{"formula": "VCoSr2O6", "sg": "P4/mmm, No. 123", "case": "at 16 GPa", "xc": "MACE-MPA-0 (machine-learned potential)", "volume [Å³ per atom]": 10.6}
{"formula": "In3PSb2", "sg": "I4/mmm, No. 139", "case": "+1.6% uniaxial strain along [001]", "xc": "GGA-PBE", "volume [Å³ per atom]": 26.8}
{"formula": "HfSe2", "sg": "P21/c, No. 14", "xc": "PET-MAD-S 1.6 (machine-learned potential)", "volume [Å³ per atom]": 23.6}
{"formula": "ZnZrP", "sg": "P-62m, No. 189", "case": "-1.2% uniaxial strain along [0001]", "xc": "PET-MAD-S 1.6 (machine-learned potential)", "volume [Å³ per atom]": 15.8}
{"formula": "B2 RuTi", "sg": "Pm-3m, No. 221", "xc": "GGA-PBEsol", "volume [Å³ per atom]": 14.1, "expt.": "volume 14.47 Å³/atom (diffraction)"}
{"formula": "Zr2BaPbO6", "sg": "P4/mmm, No. 123", "case": "-2% uniaxial strain along [100]", "xc": "GGA-PBEsol", "volume [Å³ per atom]": 14.3}
{"formula": "BiNaS2", "sg": "P4/mmm, No. 123", "case": "at 3 GPa", "xc": "PW91", "volume [Å³ per atom]": 22.2}
{"formula": "Al4PAs3", "sg": "Cm", "case": "Cm order with 46% unlike pairs", "xc": "LDA", "volume [Å³ per atom]": 21.7}
{"formula": "Bi2VSr", "sg": "I4/mmm, No. 139", "xc": "SevenNet-0 (machine-learned potential)", "volume [Å³ per atom]": 29.9}
{"formula": "SiO2", "sg": "Ima2, No. 46", "case": "+2% uniaxial strain along [100]", "xc": "GGA-PBEsol", "volume [Å³ per atom]": 18.2, "expt.": "unstrained SiO2 (P3221): volume 12.58 Å³/atom (298 K, diffraction)"}
{"formula": "SnSiGe2", "sg": "R3m", "case": "+1% biaxial strain in the (0001) plane", "xc": "LDA", "volume [Å³ per atom]": 24.2}
{"formula": "Pt4GeSi3", "sg": "Pm, No. 6", "case": "+1% biaxial strain in the (001) plane", "xc": "PET-OMAD-S (machine-learned potential)", "volume [Å³ per atom]": 15.3}